- wurtzite boron nitride, (11-20) surface plane, 5.1 Å film: HSEsol electron affinity χ 2.2 eV [measured: BN (cubic, F-43m): electron affinity -0.3 eV]
- CdCl<sub>2</sub> (cadmium chloride) (R-3m, rhombohedral), two-dimensional crystal, 3 layers: rev-vdW-DF2 electron affinity χ 4.6 eV
- GeSiO4 (Cmmm), (100) surface, 15.3 Å film: rSCAN electron affinity χ 5.3 eV
- MgCdZnO<sub>3</sub> (P3m1, trigonal), (11-20) surface plane, 8.4 Å film: PBE electron affinity χ 4.3 eV
- InGaAlAs3, (11-20) film, about 8 Å thick (on the ordered crystal's own axes): PBE electron affinity χ 3.9 eV
- B1 rubidium chloride, (001) surface plane, 6.5 Å film: PBE electron affinity χ 1.2 eV [measured: RbCl (Fm-3m): electron affinity 0.5 eV (film, photoelectric yield with synchrotron radiation)]
- Si<sub>2</sub>GeSn (R3m, rhombohedral), (11-20) surface plane, 4.1 Å film, hydrogen-capped: LDA electron affinity χ 2.9 eV
- CrPSe4 (C2/m), sheet, 2 layers: HSE06 electron affinity χ 4.9 eV